Simulation summary

formula, space group, system, measured, theory, remark, result
SnTiF6, "Fm-3m, No. 225", -, -, B3LYP, -, calculated smallest direct gap 4.079 eV; median energy of the optical transitions 7.804 eV
Hf4NbWN6, "Amm2, No. 38", -, -, PBEsol, -, calculated band gap 0.00 eV
Ca2LuPt7P3, I-4m2, -, -, SevenNet-l3i5 (machine-learned potential), -, shear modulus (Hill average) 32.04 GPa; Young's modulus (Hill average) 89.48 GPa; elastic constant C11 178.3 GPa; elastic constant C12 116.3 GPa; elastic constant C13 126.6 GPa; elastic constant C33 206.4 GPa
Mg3Pb5S8, "R3m, No. 160", -, -, MACE-MPA-0 (machine-learned potential), -, energy of formation -0.73 eV/atom
Ca3CoNb2O9, "P-3m1, No. 164", -, -, PBEsol, -, lowest optical phonon at the zone centre (negative if imaginary) -175.1 cm⁻¹
Zn5Mn2Sb, "I4mm, No. 107", -, -, HSE06, not the ground state, density of states within about 0.2 eV of the Fermi level 0.370 states/eV per atom; largest spin moment on one atom 4.284 μB
C4H6As10, "P21/c, No. 14", -, -, HSE06+D3(BJ), -, calculated band gap 0.72 eV
Mn2FePt2CoAl2, "P-4m2, No. 115", -, -, PBEsol+DMFT, -, largest lasting moment of a d shell in the paramagnet 3.539 μB; largest instantaneous moment of a d shell 3.700 μB
Ti6IrPt, "Pm-3, No. 200", -, -, LDA, -, density of states within about 0.2 eV of the Fermi level 1.340 states/eV per atom
Ti6IrBi, "Pm-3, No. 200", -, -, r²SCAN, -, energy of formation -0.38 eV/atom
LaMg2Si2, "P-3m1, No. 164", -, -, r²SCAN, -, energy of formation -0.38 eV/atom
Ti2NbAl9, "C2/m, No. 12", +3% (001) biaxial strain, -, TPSS, -, density of states within about 0.4 eV of the Fermi level 0.349 states/eV per atom
Mg3HgSSe3, "Pm, No. 6", -, -, PBEsol, -, energy of formation -0.99 eV/atom
CoPd2Zn, "P4mm, No. 99", -0.75% (001) biaxial strain, -, LDA, -, net moment 0.43 μB/atom
Be3Zn3SeTe5, "P3m1, No. 156", -, -, HSE06, -, calculated band gap 1.92 eV
BaLa2ZnS5, "I4/mcm, No. 140", -, volume = 24.20 Å³/atom (diffraction), PET-OMat-S (machine-learned potential), -, volume 24.6 Å³/atom